## Cr3C2 in Pnma
rev-vdW-DF2 results
isotropic shear modulus: 174 GPa
isotropic Young's modulus: 444 GPa
isotropic Poisson's ratio: 0.277
elastic constant C11: 497 GPa
elastic constant C12: 227 GPa
elastic constant C13: 242 GPa
observed: shear modulus = 182 GPa (polycrystal, ultrasonic interferometry), Young's modulus = 400 GPa (orthorhombic, approximate value), Poisson's ratio = 0.28

## cubic SiP₂O₇ in No. 205
vdW-DF3-opt2 results
remark: without LO-TO splitting
highest zone-center phonon: 1316 cm-1
observed: highest zone-centre phonon = 1234 cm⁻¹ (cubic, polycrystal, Ag mode, Raman spectroscopy)

## monoclinic TlGaSe2 in C2/c
GGA-PBEsol results
volume: 27.5 Å³/atom
observed: volume = 28.00 Å³/atom (diffraction)

## orthorhombic GeS in No. 62
DFT-LDA results
lattice constant a: 10.182 Å
lattice constant b: 3.641 Å
lattice constant c: 4.092 Å
observed: a = 10.494, b = 3.642, c = 4.305 Å (orthorhombic layered, single crystal, 300 K, single-crystal XRD, on the paper's own axes)

## orthorhombic BiO(IO₃) in No. 29
B3LYP results
formation energy: -0.64 eV/atom

## orthorhombic PdS₂ in No. 61
rVV10 results
volume: 19.8 Å³/atom
observed: volume = 18.99 Å³/atom (diffraction)

## Ni2In-type MnPtGa
r²SCAN results
lattice constant a: 4.322 Å
lattice constant c: 5.601 Å
observed: a = 4.334, c = 5.583 Å (single crystal, 300 K, single-crystal X-ray diffraction)

## hexagonal Er in No. 194
r2SCAN+rVV10 results
remark: 4f moments left out
magnetic moment: 0.59 μB/atom
observed: saturation moment per atom = 9.1 μB (0 K)